| Formula | Symmetry | System | Theory | Remark | Result | experiment |
|---|---|---|---|---|---|---|
| HfSn₃F₁₀ | Pmmm | under 6 GPa | PBE | doubtful | hole effective mass (harmonic mean over directions) 2.056 m₀ | - |
| magnesium metagermanate | C2/m | - | rigid-ion Morse (force field) | - | bulk modulus K 124 GPa | MgGeO3 (ilmenite, R-3): bulk modulus = 187 GPa |
| BiSbAs₂O₁₀ | P1̄ | - | HSE06@PBE | - | calculated smallest valence-to-conduction band gap at the same k-point 2.425 eV | - |
| NbScBa₂O₆ | P4/mmm | - | PBE | - | average volume per atom 14.3 Å^3/atom | - |
| AgHgBrI | P3m1 | under 1.5 GPa | revTPSS | doubtful | average DOS within approximately ±0.4 eV of the Fermi level 0.504 states/eV per atom | - |
| Mo₂Re₂TaP₅ | Amm2 | under 2.5 GPa | LDA | - | average volume per atom 14.0 Å^3/atom | - |
| lutetium orthoniobate | P4̄m2 | - | r2SCAN | - | calculated smallest valence-to-conduction band gap at the same k-point 2.359 eV | - |
| SnPbSSe | Pmm2 | -2.25% (001) biaxial strain | PET-OMat-S (machine-learned potential) | - | total energy per atom referenced to zero strain 6.816 meV per atom; direction-averaged in-plane stress σip (positive for tension) -1.821 GPa | - |
| LaLiCs₂I₆ | Fm3̄m | - | PBEsol | - | Voigt–Reuss–Hill shear modulus 7.35 GPa; Hill Young's modulus EH 18.98 GPa; second-order elastic constant C11 26.92 GPa; second-order elastic constant C12 9.33 GPa; second-order elastic constant C44 6.51 GPa | - |
| MoTaSTe₃ | P3m1 | -3.6% uniaxial strain parallel to [11̄00] | rev-vdW-DF2 | - | avg. transverse strain εT 0.702 % | - |
| ordered Hg₀.₂₅Zn₀.₇₅Se | P3m1 | - | Stillinger-Weber (force field) | - | bulk modulus K 62 GPa | - |
| SnIn₃Cu₂ | Amm2 | under 1.5 GPa | r2SCAN | - | lattice constant a 4.392 Å; unit cell dimension b 3.244 Å; unit-cell parameter c 17.14 Å; theoretical density 8.024 g/cm3; mean distance to the closest neighbouring atom 2.806 Å | - |
| Al₂BiLaO₆ | I4̄2m | - | SevenNet-l3i5 (machine-learned potential) | - | average volume per atom 11.1 Å^3/atom | - |
| K₂BaS₂ | P3̄m1 | +1% strain along [112̄0], no Poisson relaxation | r²SCAN+rVV10 | doubtful | hole effective mass (harmonic mean over directions) 2.567 m₀ | - |
| GeBi₂Te₄ | - | freestanding sheet | PBEsol | - | lattice constant a 4.255 Å; mean distance to the closest neighbouring atom 2.996 Å; vertical height h between the lowest and highest atoms 11.11 Å; minimum first-shell coordination distance d_min of Bi 3.023 Å; longest Bi–X distance (X = first-shell neighbor) 3.220 Å | - |
| ScTe | P63/mmc | +3% uniaxial strain along [11-20], other dimensions held | PBEsol | - | average DOS within approximately ±0.2 eV of the Fermi level 0.539 states/eV per atom; total energy per atom referenced to zero strain 6.164 meV per atom; uniaxial normal stress (compression negative) 2.731 GPa | - |
| barium dichloride | Pnma | - | HSE06@PBE | - | calculated band gap 6.33 eV | - |
| K₃ClI₂ | P3̄m1 | +1.2% (112̄0) biaxial strain | PBEsol | - | ε(0) 5.8 | - |
| SnAg₂Zn | Fm3̄m | - | PBE | - | average DOS within approximately ±0.2 eV of the Fermi level 0.325 states/eV per atom; mean Fermi velocity ⟨vF⟩ 11.35 10⁵ m/s | - |
| palladium thiophosphate | P3̄m1 | -1% (0001) biaxial strain | PBE+D3(BJ) | without LO-TO splitting | highest-frequency Γ mode without LO–TO splitting 701 cm-1 | unstrained Pd3P2S8 (P-3m1): highest zone-centre phonon = 720 cm⁻¹ (Raman) |
| MoWC | Pnc2 | +3% uniaxial strain parallel to [100] | MACE-MPA-0 (machine-learned potential) | - | total energy per atom referenced to zero strain 11.36 meV per atom; uniaxial normal stress (compression negative) 9.549 GPa | - |
| PbMnCa | P4/nmm | - | WC+SOC | not the ground state | average DOS within approximately ±0.2 eV of the Fermi level 0.840 states/eV per atom; largest local spin magnetic moment μ_spin 3.626 μB | - |
| NiCuAl2 | P4mm | - | LDA | - | average DOS within approximately ±0.2 eV of the Fermi level 0.309 states/eV per atom; mean Fermi velocity ⟨vF⟩ 6.837 10⁵ m/s | - |
| MoZnSr₂O₆ | Fm3̄m | -1% (110) biaxial strain | PET-MAD-S 1.6 (machine-learned potential) | - | total energy per atom referenced to zero strain 2.146 meV per atom; direction-averaged in-plane stress σip (positive for tension) -2.794 GPa | - |